{"formula": "Ge4 Ir1 Ni4 Pd1 Si2", "sg": "I4mm, no. 107", "case": "ε_biax = +2.4% in the (100) plane, all other strains zero", "xc": "r²SCAN+rVV10+SOC", "density of electronic states g(E) within roughly 0.4 eV on either side of the Fermi level [states/eV per atom]": 0.476}
{"formula": "Cd2 Mg4 Se3 Te3", "sg": "P3m1, no. 156", "xc": "DFT (PBEsol)", "remark": "without LO-TO splitting", "highest optical phonon frequency at Γ [1/cm]": 308}
{"formula": "Ir3 Rh1", "sg": "I4/mmm, no. 139", "xc": "r2SCAN meta-GGA", "lattice parameter along the a axis [Å]": 3.839, "lattice parameter c [Å]": 7.682, "ρ_calc [g/cm³]": 19.94, "average nearest-neighbor distance ⟨dNN⟩ [Å]": 2.714}
{"formula": "Ba1 Li2 O2", "sg": "I4₁/amd, no. 141", "xc": "DFT-LDA", "remark": "doubtful: it includes the strain energy of another functional's geometry", "heat of formation [eV atom⁻¹]": -2.13}
{"formula": "F6 In1 V1", "sg": "Fm-3m, no. 225", "xc": "PET-OMat-S (machine-learned potential)", "bulk modulus B0 [GPa]": 91}
{"formula": "Cu2 Ni1 Sn1", "sg": "P4/mmm, no. 123", "case": "uniaxial strain ε = -3% along [110]", "xc": "CHGNet 0.3.0 (machine-learned potential)", "min. optical phonon freq. at Γ (imag. as negative) [1/cm]": 60.20}
{"formula": "Au5 Cu5 Sn2", "sg": "P2, no. 3", "case": "at 2.5 gigapascals", "xc": "HSE06 hybrid DFT", "atomic volume [Å^3/atom]": 15.7}
{"formula": "zinc-blende CdS", "xc": "mBEEF", "total energy with respect to the P3m1 structure [meV per atom]": 0.38}
{"formula": "As1 Br2 Sb1 Sr4", "sg": "I-4m2, no. 119", "xc": "r2SCAN meta-GGA", "G_VRH [GPa]": 18.36, "Young's modulus E in the Hill approximation [GPa]": 45.19, "single-crystal elastic constant C11 [GPa]": 78.50, "single-crystal elastic constant C12 [GPa]": 15.69, "single-crystal elastic constant C13 [GPa]": 12.46}
{"formula": "Ag3 Cu3 Sn2", "sg": "R3m, no. 160", "case": "at 4.5 gigapascals", "xc": "r2SCAN meta-GGA", "atomic volume [Å^3/atom]": 15.9}
{"formula": "Co2 Pb1 Sn3", "sg": "Pn-3m, no. 224", "xc": "SCAN+rVV10", "remark": "doubtful: it includes the strain energy of another functional's geometry", "heat of formation [eV atom⁻¹]": 0.11}
{"formula": "Ca1 O10 Sr1 Ti4", "sg": "P1, no. 1", "case": "biaxially strained by -3% in the (100) plane", "xc": "HSE12", "calculated E_gap [eV]": 5.07}
{"formula": "Ag2ZnSiS4", "sg": "Pc", "case": "-1.5% uniaxial strain along [010]", "xc": "DFT (PBEsol)", "orientationally averaged effective hole mass (harmonic average) [m₀]": 0.790, "strain energy per atom [meV per atom]": 0.849, "uniaxial stress σ (positive in tension) [GPa]": -0.834}
{"formula": "Ag1 Cd1 Cs1 S2", "sg": "I-4m2, no. 119", "xc": "RS-DDH", "calculated lowest direct bandgap [eV]": 2.272, "median photon energy hν for optical transitions [eV]": 7.213, "measured": "Ag1 Cd1 Cs1 S2 (alloy, I4/mmm): band gap 2.42 eV (diffuse reflectance)"}
{"formula": "Au4 Co1 S7 Sn2", "sg": "C2, no. 5", "xc": "PBEsol+DMFT", "remark": "not the ground state", "largest screened d-shell local moment in the paramagnetic phase [Bohr magnetons]": 2.810, "maximum short-time (τ = 0) d-shell moment [Bohr magnetons]": 2.856}
{"formula": "Nb2V2PdIn", "sg": "Cmm2", "case": "-1.6% uniaxial strain along [010]", "xc": "r2SCAN meta-GGA", "maximum distance from Pd to its first-shell neighbors [Å]": 3.385, "mean strain normal to the load axis [%]": 0.482}
{"formula": "As2 Sc3 Se1", "sg": "P6₃/mmc, no. 194", "case": "same cell size and shape as Sc₃As₂Te", "xc": "WC", "density of electronic states g(E) within roughly 0.4 eV on either side of the Fermi level [states/eV per atom]": 0.362}
{"formula": "MoIr3Si5", "sg": "P3m1", "xc": "DFT (PBEsol)", "density of electronic states g(E) within roughly 0.2 eV on either side of the Fermi level [states/eV per atom]": 0.185, "G_VRH [GPa]": 57.24, "Young's modulus E in the Hill approximation [GPa]": 157.4, "single-crystal elastic constant C11 [GPa]": 294.0, "single-crystal elastic constant C12 [GPa]": 171.6, "single-crystal elastic constant C13 [GPa]": 155.5}
{"formula": "Co1 Fe5 Ni2 Pd2", "sg": "P4/mmm, no. 123", "case": "biaxially strained by +2% in the (001) plane", "xc": "DFT-LDA", "magnetic moment per atom [μB/atom]": 1.70}
{"formula": "Co1 Fe1 Pb1", "sg": "P6₃/mmc, no. 194", "xc": "TM", "remark": "doubtful: it includes the strain energy of another functional's geometry", "heat of formation [eV atom⁻¹]": 0.46}
{"formula": "In1 P1", "case": "sheared by +2.25% between the [001] and [110] axes", "xc": "r²SCANh", "calculated E_gap [eV]": 1.51, "measured": "unstrained In1 P1 (sphalerite, F-43m): band gap 1.35 eV (at Γ)"}
{"formula": "MoCu5", "sg": "Cmmm", "case": "on the lattice of MoNi5", "xc": "r2SCAN meta-GGA", "calculated E_gap [eV]": 0.00}
{"formula": "Mo2GaC MAX phase", "sg": "P63/mmc", "case": "+1.5% uniaxial strain along [11-20]", "xc": "DFT-LDA", "density of electronic states g(E) within roughly 0.2 eV on either side of the Fermi level [states/eV per atom]": 0.583}
{"formula": "Ag1 F6 Rb2 Tl1", "sg": "C2/m, no. 12", "case": "uniaxial strain ε = +2% along [100]", "xc": "r2SCAN meta-GGA", "atomic volume [Å^3/atom]": 18.2}